Calculated properties

At the optB88-vdW level, MgPb2SnSe4 in C2/m (3 GPa) shows a lowest q = 0 optical phonon frequency ν_opt (minus sign if imaginary) of 53.54 1/cm.

According to DFT-PBEsol, ordered NaInS1.5Se0.5 in C2 (with the lattice vectors of Ag2In2S3Se) (remark: without LO-TO splitting) has a top zone-centre optical mode of 355 1/cm.

According to HISS, ZrTe in P-6m2 has a density of states N(E) averaged over approximately EF ± 0.4 eV of 0.141 states/eV per atom.

At the DFT-r2SCAN level, TiV2Ir in P4_2/mmc shows an atomic volume of 14.1 Å³/atom.

According to r2SCAN+D3(BJ)-ATM+SOC, Cs3Ag3P2 in R-3m (remark: doubtful) has an effective mass of electrons of 0.45 m₀.

According to PET-OMAD-S+D3(BJ) (machine-learned potential), wurtzite GaAs (+1.5% biaxial strain parallel to (11-20)) has a lowest q = 0 optical phonon frequency ν_opt (minus sign if imaginary) of 52.49 1/cm.

At the SOGGA level, Ra4SrO5 in I4/m (on the lattice of Ba4SrO5) shows a calculated min. direct gap of 1.675 eV.

At the DFT-PBEsol level, SrMg2H6 in P4/mmm (remark: without LO-TO splitting) shows a top zone-centre optical mode of 1739 1/cm.

At the DFT-r2SCAN level, InScAl3Sb5 in Imm2 shows a ρ of 4.434 g/cm3, a mean nearest-neighbour distance of 2.717 Å, an a of 4.453 Å, a b lattice parameter of 4.454 Å, a c-axis lattice parameter of 32.08 Å and a mean Sc-site bond distance (CN = 4) of 2.847 Å.

According to DFT-HSE06, BeO in P6_3/m (6 GPa) has a calculated bandgap energy of 8.45 eV. When BeO (P63mc) at ambient pressure is measured, the band gap is 10.59 eV (ground-state structure, not zinc-blende).

At the HISS level, NaCl-type CdS (+1% biaxial strain in (110), no Poisson relaxation) (remark: without LO-TO splitting) shows a top zone-centre optical mode of 118 1/cm. As measured, CdS (F-43m) has a highest zone-centre phonon of 246 cm⁻¹ (film, 4.1 nm, 100 K, in situ resonant Raman).

According to DFT-HSE06, Ca2AgAuP2 in C2/m has a mixing enthalpy with respect to P63/mmc CaAuP and P63/mmc CaAgP of 3.981 meV/atom.

At the DFT-PBEsol level, Hf4TaW3Si4 in I-42m (-1.5% biaxial strain parallel to (001)) shows an atomic volume of 16.4 Å³/atom.

According to DFT-HSE06, BaPbSnO4 in Cmcm has a lowest q = 0 optical phonon frequency ν_opt (minus sign if imaginary) of -124.1 1/cm.

According to DFT-r2SCAN, NiB in Cmcm has an atomic volume of 7.9 Å³/atom. In experiments on it, the volume is 8.02 Å³/atom (diffraction).

At the OFR2 level, MgZrRu4 in F-43m (+3% biaxial strain in (001), no Poisson relaxation) shows a density of states N(E) averaged over approximately EF ± 0.2 eV of 1.238 states/eV per atom, an energy relative to the unstrained structure of 35.37 meV/atom and an average in-plane stress (σxx + σyy)/2 (tensile > 0) of 11.42 GPa.

At the DFT (LDA) level, CsCl-type TiRu (-3% uniaxial strain parallel to [111]) shows a density of states N(E) averaged over approximately EF ± 0.2 eV of 0.264 states/eV per atom, a mean magnitude of the group velocity on the Fermi surface of 7.512 10⁵ m/s, an energy relative to the unstrained structure of 10.61 meV/atom and a σ_uniaxial (tensile > 0) of -8.249 GPa.

According to MGGAC, TaW3Ag2 in Cmmm has a density of states N(E) averaged over approximately EF ± 0.2 eV of 0.603 states/eV per atom.

At the MACE-MPA-0 (machine-learned potential) level, ordered Cd0.8Zn0.2S0.8Se0.2 in R3m shows an atomic volume of 25.8 Å³/atom.

At the r2SCAN+D4 level, SrAgBi in Cmc2_1 shows a calculated bandgap energy of 0.00 eV.

According to HSEsol, TiInSeS in R3m (with the lattice vectors of ZrInSeS) has a calculated bandgap energy of 0.00 eV.

At the DFT-r2SCAN level, BAlIn2N3P in Amm2 shows an atomic volume of 13.3 Å³/atom.

According to DFT-r2SCAN, VIr3 in Pmmn has a ρ of 18.88 g/cm3, a mean nearest-neighbour distance of 2.662 Å, an a of 4.317 Å, a b lattice parameter of 5.431 Å, a c-axis lattice parameter of 4.710 Å and a d_min(Ir–any atom) of 2.661 Å.

According to r2SCAN+D3(BJ)-ATM, SrMgPtGe2 in I-4m2 (+1.5% biaxial strain parallel to (001)) has an atomic volume of 20.6 Å³/atom.